Computed values

HSEsol predicts that tetragonal HfRuSe4 in No. 123 has a calculated energy band gap of 0.00 eV.

DFT-LDA predicts that a two-dimensional (2D) nanosheet of PbSe (both in-plane lattice constants changed by +1%) has an ionisation energy of 4.70 eV.

HSE gives a two-dimensional (2D) nanosheet of As (remark: doubtful: this k-mesh is coarse for a metal) an ionisation energy of 4.42 eV.

r2SCAN+rVV10 gives a sheet of WMoS2Se2 (+0.8% biaxial strain in its plane) an E_strain of 2.013 meV/atom and a mean normal membrane stress (tension positive) of 1.308 N/m.

DFT-LDA predicts that hexagonal TiMoS2Te2 in No. 187 ((0001) in-plane biaxial strain of +1.5%) has a total magnetic moment per atom of 0.00 Bohr magnetons per atom.

GGA-PBE gives rhombohedral CsKH6PbO6 in No. 146 a volume per atom of 12.7 Å^3/atom.

GFN1-xTB (tight binding) gives Al4As3Sb in Amm2 a softest optical mode frequency at q = 0 (negative if unstable) of -42.32 cm⁻¹.

GGA-PBEsol predicts that Cu8O3S in P-42m (+1% uniaxial strain along [110]) has a hole effective mass (harmonic mean over directions) of 0.340 m_0, an E_strain of -0.013 meV/atom and a uniaxial stress (+ tensile, − compressive) of -0.007 GPa.

GGA-PBE gives inverse perovskite Ti3AlN (-3% uniaxial deformation along [110]) a volume per atom of 14.0 Å^3/atom.

mBJ gives gamma-Si3N4 in Fd-3m (at 3 GPa) a calculated energy band gap of 4.76 eV. Experimentally, Si3N4 (γ, spinel, Fd-3m) at ambient pressure has a band gap of 5.05 eV (direct).

r2SCAN+D3(BJ) predicts that trigonal Se ((0001) in-plane biaxial strain of +1%) has a calculated minimum direct band gap of 1.345 eV. Measurements on unstrained Se (P3221) find a smallest direct gap of 1.95 eV (at an unstated temperature).

WC gives tetragonal LiBiHf2O6 in No. 123 a calculated minimum direct band gap of 2.449 eV.

GGA-PBE predicts that monoclinic SnGe2Te3 in No. 8 ((100) in-plane biaxial strain of -1%) (remark: doubtful: the gap is so narrow that the bands may be inverted) has a hole effective mass (harmonic mean over directions) of 0.087 m_0.

PET-OMat-S (machine-learned potential) predicts that rhombohedral ordered Zn0.25Hg0.75Se0.125S0.125Te0.75 in No. 160 has a volume per atom of 32.9 Å^3/atom.

revTPSS predicts that rock-salt PbS has a VRH Poisson's ratio of 0.277, a polycrystalline P-wave velocity of 3.647 km s⁻¹, a transverse wave speed c_T in a polycrystalline solid of 2.025 km s⁻¹ and a θ_D from elastic constants of 225.9 K. Experimentally, it has a Poisson's ratio of 0.28 (300 K, ultrasonic pulse-echo), a longitudinal speed of sound of 3.65 km/s (from the elastic moduli and density), a transverse speed of sound of 2.05 km/s (from the shear modulus and density) and a Debye temperature of 227 K (200 K, calorimetric).

PET-MAD-S 1.6 (machine-learned potential) predicts that orthorhombic LiSr2InSb2 in No. 31 ([010], [001] shear strain component = +1.5%) has an E_strain of 0.351 meV/atom and a shearing stress (τ) of 0.233 GPa.

GGA-PBEsol gives cubic NiFe2 in No. 225 a formation enthalpy of 0.56 eV/atom.

GW (G0W0@PBE) gives LiH in Fm-3m (+1.8% shear strain between [110] and [001]) a calculated energy band gap of 4.84 eV.

PET-OMAD-S+D3(BJ) (machine-learned potential) gives chalcopyrite CuGaSe2 (-0.5% uniaxial deformation along [001]) (remark: without LO-TO splitting) a highest phonon wavenumber at q = 0 (without LO–TO splitting) of 254 cm⁻¹. As measured, unstrained CuGaSe2 (chalcopyrite, I-42d) has a highest zone-centre phonon of 273 cm⁻¹ (single crystal, E mode, Raman).

PET-OMAD-S+D3(BJ) (machine-learned potential) predicts that monoclinic CuYCl4 in No. 10 (remark: without LO-TO splitting) has a highest phonon wavenumber at q = 0 (without LO–TO splitting) of 284 cm⁻¹.

SCAN predicts that α-Ti3C2Si has a DOS near E_F (about ±0.4 eV) of 0.302 states/eV per atom.

GGA-PBEsol gives orthorhombic Lu3TaO7 in No. 20 a volume per atom of 12.7 Å^3/atom.

PET-MAD-S 1.6 (machine-learned potential) predicts that orthorhombic SrGa2Al2 in No. 44 (remark: without LO-TO splitting) has a highest phonon wavenumber at q = 0 (without LO–TO splitting) of 331 cm⁻¹.

GGA-PBEsol predicts that rock-salt NaI has a mean high-frequency relative permittivity of 3.485, a zero-frequency electronic refractive index (directional average) of 1.867 and a birefringence n_∥ − n_⊥ relative to the optic axis of 0.000. As measured, it has an electronic permittivity of 2.96 (squared refractive index extrapolated from visible to infinite wavelength) and a refractive index of 1.774 (powder, at 589 nm, grain immersion in white light).

GGA-PBEsol gives 4H-SiC in P63mc (started as P63mc) a total-energy difference E − E_R3m of -0.47 meV/atom.

GGA-PBE predicts that monoclinic ordered Cd0.25Zn0.75O in No. 8 has a calculated energy band gap of 0.32 eV. Experiment gives Cd0.25Zn0.75O (alloy, P63mc) a band gap of 2.46 eV (film, near-band-edge luminescence).

SevenNet-0 (machine-learned potential) predicts that tetragonal BaAg2PAs in No. 107 has a volume per atom of 22.9 Å^3/atom.

GGA-PBEsol predicts that rhombohedral ordered ScIn0.5Al0.5O3 in No. 146 (R3 chemical order, 100% hetero-pairs) has a calculated energy band gap of 3.96 eV.

PBE+U predicts that tetragonal EuCu8Si4 in No. 87 has a volume per atom of 15.5 Å^3/atom.

r²SCAN gives ZrGeO4 in Pmn21 (+1.5% biaxial strain in the (100) plane) a unit-cell edge length a of 3.064 Å, a cell length b of 9.473 Å, a c-axis length of 4.682 Å, a density ρ of 5.568 g/cm³, a ⟨d_NN⟩ of 1.958 Å and a shortest bond length from Zr to its first coordination sphere of 2.047 Å.

PET-MAD-S 1.6 (machine-learned potential) predicts that wurtzite MgTe in P63mc (-1.2% biaxial strain in the (0001) plane) has an E_strain of 1.882 meV/atom and an average in-plane stress (tensile positive) of -0.727 GPa.

GGA-PBEsol gives Hf2Si2PI in P4mm (-2% uniaxial strain along [001]) a unit-cell edge length a of 3.574 Å, a c-axis length of 8.676 Å, a density ρ of 8.555 g/cm³, a ⟨d_NN⟩ of 2.662 Å, a shortest bond length from P to its first coordination sphere of 2.656 Å and a distance from phosphorus to the furthest atom in its first coordination sphere of 2.656 Å.